At the PBE+D4 level, BiS3Sb in Cc, #9 shows a m_e* of 0.40 m0.

According to PBE+D3(BJ), I2SSb2Se in P21/m, #11 (-1.6% uniaxial strain along [001]) has an a-axis length of 8.561 angstrom, a unit-cell edge length b of 4.100 angstrom, a cell parameter along the c axis of 10.10 angstrom, a crystal density of 5.701 g/cm³, an average distance from each atom to its closest neighbor of 2.762 angstrom and a minimum first-shell coordination distance d_min of S of 2.510 angstrom.

According to PBE0, monoclinic hafnia has a calculated bandgap energy of 6.37 eV. Experiment gives HfO2 (P21/c) a band gap of 5.8 eV (monoclinic).

According to DFT (r2SCAN), MgCd3ZnTe5 in Cm (+1% biaxial strain in the (001) plane) has a m_e* of 0.12 m0.

At the DFT (r2SCAN) level, CoFe2Pt in Amm2, #38 (+3% uniaxial strain along [001], other dimensions held) shows a net magnetic moment μ of 2.07 μB/atom.

At the DFT (PBE) level, ordered In0.5Ga0.5P0.5As0.5 in R3m, #160 (-1% biaxial strain in the (0001) plane) (remark: without LO-TO splitting) shows a maximum zone-center phonon frequency (no LO-TO splitting) of 328 cm^-1.

At the PET-MAD-S 1.6 (machine-learned potential) level, an isolated sheet of NbO2 (niobium dioxide) (remark: without LO-TO splitting) shows a maximum zone-center phonon frequency (no LO-TO splitting) of 575 cm^-1.

At the DFT (r2SCAN) level, GeSbScSe2Te2 in I-4m2, #119 (+1.2% uniaxial strain along [001]) shows a volume of 28.3 A^3/atom.

At the DFT (PBE) level, ordered CsCl0.5Br0.5 in R-3m, #166 shows a volume of 47.3 A^3/atom.

According to DFT (PBEsol), pyrite-type CdSe2 in Pa-3 (+2% biaxial strain in the (001) plane) has a m_e* of 0.39 m0.

At the PBE0@PBE level, wurtzite zinc(II) selenide in P63mc, #186 shows a calculated bandgap energy of 3.29 eV. As measured, ZnSe (P63mc) has a band gap of 2.8 eV (wurtzite, 0 K, direct).

According to SevenNet-0 (machine-learned potential), HfGeO4 in P-421m has a ΔE_f of -2.55 eV atom⁻¹.

At the PBE+D3(BJ) level, rhombohedral tungsten disulphide (-1.5% biaxial strain in the (0001) plane) shows a volume of 17.0 A^3/atom. When unstrained WS2 (R3m) is measured, the volume is 17.74 Å³/atom (diffraction).

At the DFT (PBEsol) level, TiSiO4 in C2 shows a minimum first-shell coordination distance d_min of Ti of 1.798 angstrom and a longest Ti bond length in the first coordination shell of 1.803 angstrom.

At the DFT (PBEsol) level, BiGeInSe4 in I-4m2, #119 shows a crystal density of 6.671 g/cm³, an average distance from each atom to its closest neighbor of 2.785 angstrom, an a-axis length of 5.681 angstrom, a cell parameter along the c axis of 10.99 angstrom and an avg. NN distance at the In site (6 neighbors) of 2.808 angstrom.

According to DFT (PBEsol), ScBi2FeO6 in R3 (+0.75% biaxial strain in the (0001) plane) (remark: not the ground state) has an a-axis length of 5.683 angstrom, a cell parameter along the c axis of 13.98 angstrom, a crystal density of 7.830 g/cm³, an average distance from each atom to its closest neighbor of 2.059 angstrom, a minimum first-shell coordination distance d_min of O of 1.957 angstrom and a longest O bond length in the first coordination shell of 2.514 angstrom.

At the DFT (r2SCAN) level, fcc iridium in Fm-3m, #225 (at 10 GPa) shows a volume of 13.9 A^3/atom. Experimentally, Ir (Fm-3m) at ambient pressure has a volume of 14.15 Å³/atom (diffraction).

According to DFT (PBEsol), CGe7Si8 in F-43m, #216 has a ΔE_f of 0.15 eV atom⁻¹.

At the r2SCAN+rVV10 level, Fe2Ni3 in R-3m, #166 shows a density of electronic states g(E) within roughly 0.2 eV on either side of the Fermi level of 0.922 states/eV per atom, a spin polarization near the Fermi level of -71.00 % and a maximum local spin moment of 2.755 Bohr magnetons.

At the DFT (PBEsol) level, AgAu4In in R3, #146 shows a volume of 17.6 A^3/atom.

At the revPBE level, rhombohedral aluminium fluoride shows a calculated smallest valence-to-conduction band gap at the same k-point of 7.804 eV. Experiment gives it a band gap of 11.0 eV (approximate value).

At the DFT (PBEsol) level, an isolated sheet of PbO (lead monoxide) shows an electron affinity χ of 2.05 eV.

According to PW91, GeO8Zr3 in I-42m, #121 (+0.8% biaxial strain in the (001) plane) has a calculated bandgap energy of 3.99 eV.

According to SevenNet-l3i5 (machine-learned potential), GaAl3N4 in P-43m has a Hill shear modulus of 106.8 GPa, a Hill Young's modulus E_H of 269.6 GPa, an elastic modulus C11 of 267.0 GPa, an elastic modulus C12 of 150.4 GPa, an elastic modulus C44 of 159.9 GPa and a Hill-averaged Poisson ratio of 0.263.